DFT results

monoclinic GaAl3N4 (No. 8), Cm-type ordering by HSE06@PBE -> calculated band gap 4.89 eV [measured: Al0.75Ga0.25N (alloy, wurtzite, P63mc): band gap = 5.25 eV (film, 300 K, deep-UV photoluminescence)]
orthorhombic Pb3ZrTi2O9 (No. 25), +2% isotropic strain within the (100) plane by DFT-PBEsol -> volume 13.6 Å³/atom
tetragonal Cd5SeTe4 (No. 82), +3% uniaxial deformation along [110] by PET-OMat-S+D3(BJ) (machine-learned potential) -> volume 33.6 Å³/atom
Cu2Ga2SSe3, sheet by DFT-PBEsol -> density of states within about 0.2 eV of the Fermi level 0.085 states/eV per atom
monoclinic Ga3Al3As5Sb (No. 8), +2% (001) biaxial strain, out-of-plane dimension fixed by DFT-r2SCAN -> calculated band gap 0.77 eV
orthorhombic AgCu5Pb2 (No. 38) by RPBE (remark: doubtful: it includes the strain energy of another functional's geometry) -> formation energy 0.17 eV/atom
rhombohedral RhCo3Si4 (No. 146) by GFN1-xTB (tight binding) -> elastic constant C44 71.42 GPa, Poisson's ratio (Hill average) 0.336, longitudinal speed of sound in a polycrystal 6.300 km/s, transverse speed of sound in a polycrystal 3.130 km/s, elastic Debye temperature 454.2 K
trigonal In2SeS (No. 156), P3m1 atomic arrangement with 33% mixed pairs by PET-OMat-S+D3(BJ) (machine-learned potential) -> energy relative to the P-6m2 order with 33% unlike pairs 0.136 meV/atom
Mn3Ga (Pm-3n) by DFT-r2SCAN (remark: doubtful) -> volume 15.4 Å³/atom
trigonal Ga4B2N3P3 (No. 156), at p = 1.5 GPa by rev-vdW-DF2 -> density of states within about 0.4 eV of the Fermi level 0.152 states/eV per atom
TiMoS3Se (P3m1), -0.75% biaxial strain in the (0001) plane by rev-vdW-DF2 -> density of states within about 0.4 eV of the Fermi level 0.299 states/eV per atom, energy relative to the unstrained cell 1.708 meV/atom, mean in-plane stress, positive in tension -1.679 GPa
rhombohedral AlInGa2S6 (No. 146), +3% uniaxial deformation along [11-20] by SevenNet-l3i5+D3(BJ) (machine-learned potential) -> volume 19.1 Å³/atom
orthorhombic HgGeSe2 (No. 31), +2.4% (001) biaxial strain, out-of-plane dimension fixed by DFT-PBE (remark: doubtful: it relaxed to a cell whose proportions differ from the given one's by over 8%) -> electron effective mass 0.38 m_e
tetragonal NiAuMg2 (No. 123) by DFT-PBE -> lattice constant a 4.422 Å, lattice constant c 3.314 Å, density 7.796 g/cm³, mean distance to the nearest neighbour 2.763 Å, shortest distance from Mg to its first shell of neighbours 2.763 Å, longest distance from Mg to its first shell of neighbours 3.314 Å
trigonal FeCo4Ni3 (No. 156), applied [11-20]–[1-100] shear of +5.4% by DFT-PBEsol -> density of states within about 0.2 eV of the Fermi level 1.055 states/eV per atom, spin polarisation near the Fermi level -66.69 %, largest spin moment on one atom 2.383 μB, energy relative to the unstrained cell 5.627 meV/atom, shear stress 2.792 GPa
NaNbO3 (R3m) by GW (G0W0@PBEsol) -> calculated smallest direct gap 4.938 eV [measured: NaNbO3 (Pbcm): smallest direct gap = 4.45 eV (295 K, spectroscopic ellipsometry)]
In2S3 (R-3m), -1% uniaxial strain along [1-100] by PBE+D3(BJ) -> calculated smallest direct gap 0.963 eV [measured: unstrained In2S3 (β, I41/amd): smallest direct gap = 2.03 eV (300 K, optical)]
BaCaNb2O6 (P4/mmm), +1.5% uniaxial strain along [100] by PET-MAD-S 1.6 (machine-learned potential) -> energy relative to the unstrained cell 2.660 meV/atom, uniaxial stress, positive in tension 4.229 GPa
orthorhombic LaAu (No. 63), applied [100]–[001] shear of +6.75% by revTPSS -> density of states within about 0.2 eV of the Fermi level 0.764 states/eV per atom, mean Fermi velocity 4.250 10⁵ m/s
hexagonal AuGaS2 (No. 187), lattice fixed to that of AuGaSe2 by PBE+D3(BJ) -> mean distance to the nearest neighbour 2.479 Å, mean distance from the S site to its first shell of neighbours 2.560 Å
hexagonal WReS4 (No. 187), at p = 2 GPa by DFT (LDA) -> density of states within about 0.2 eV of the Fermi level 0.572 states/eV per atom, largest spin moment on one atom 0.000 μB
γ′-Fe4C, without spin polarization by DFT-PBE -> volume 10.0 Å³/atom
monoclinic Ge2In2STe4 (No. 8) by DFT-r2SCAN -> volume 30.0 Å³/atom
cubic LaIn3 (No. 221) by DFT-PBE -> density 7.277 g/cm³, mean distance to the nearest neighbour 3.391 Å, lattice constant a 4.796 Å, mean distance from the In site to its 12 nearest neighbours 3.391 Å [measured: a = 4.739 Å]